SnTiSe2Te2 in P2/m, monoclinic was studied in rVV10, where its average volume per atom equals 29 A^3/atom.

Within r²SCAN, IrPdZnGa in F-43m is found to have a mass density of 12.98 g cm⁻³, an average nearest-neighbour interatomic distance of 2.622 Å, a unit-cell parameter a of 6.054 Å and a mean distance between the iridium site and the 8 closest atoms of 2.622 Å.

CaNiO2 in Cmcm, orthorhombic was studied in r²SCAN (remark: doubtful), where its min. optical phonon freq. at Γ (imag. as negative) equals -115.1 cm^-1.

Within PET-OMat-S (machine-learned potential), CoCu3 in R-3m, rhombohedral is found to have a c44 of 48.40 GPa, a Poisson's ratio (Hill) of 0.330, a polycrystalline longitudinal elastic wave velocity v_l of 5.077 km s⁻¹, a transverse sound velocity v_t of the polycrystalline aggregate of 2.557 km s⁻¹ and a Debye temperature from elastic constants of 377.7 K.

Lu3CuO6 in P-1 (+2% uniaxial strain along [100]) was studied in HSE, where its theoretical minimum direct energy gap equals 2.483 eV, its E_strain equals 2.686 meV atom⁻¹ and its uniaxial stress σ (positive in tension) equals 3.449 GPa.

zinc telluride (ZnTe) (biaxially strained by -0.5% in the (001) plane) was studied in PET-MAD-S 1.6 (machine-learned potential), where its average volume per atom equals 28 A^3/atom. Experiment gives unstrained ZnTe (F-43m) a volume of 28.22 Å³/atom (diffraction).

Within HSE, SnGeO2 in P4mm is found to have a theoretical E_gap of 1.5 eV.

Ta2HfAsP2 in Amm2, orthorhombic was studied in DFT-LDA, where its DOS within ~0.2 eV of E_F equals 0.684 states/eV per atom.

Within r²SCAN, Fe2CoMn3 in P2/m (remark: not the ground state; doubtful) is found to have a mean distance between the manganese site and the 12 closest atoms of 2.430 Å.

Within PET-OMat-S (machine-learned potential), MoAlB4 in P6/mmm, hexagonal (under uniaxial strain of -1.6% in the [1-100] direction) is found to have an average volume per atom of 9 A^3/atom.

Ag4CaSb2 in R-3m was studied in r²SCAN (remark: without LO-TO splitting), where its ω_max(Γ) equals 162 cm^-1.

Sc2S2BrI in Pmm2 was studied in PET-OMat-S+D3(BJ) (machine-learned potential), where its bulk elastic modulus equals 25 GPa.

Within HSE, BaNi2Si2O7 in I4/mmm, tetragonal (remark: not the ground state) is found to have a theoretical E_gap of 3.6 eV.

Within LDA (VWN), SrPb2Bi in P4/mmm (+1.6% biaxial strain in the (110) plane) is found to have a theoretical E_gap of 0.0 eV.

Within DD-RSH-CAM, Ca3SeC3 in P-6m2, hexagonal (biaxially strained by +1% in the (0001) plane) is found to have a theoretical E_gap of 2.4 eV.

orthorhombic perovskite lanthanum scandate (biaxially strained by +0.8% in the (001) plane) was studied in GGA-PBEsol, where its average volume per atom equals 13 A^3/atom. Measurements on unstrained LaScO3 (Pnma) find a volume of 13.31 Å³/atom (diffraction).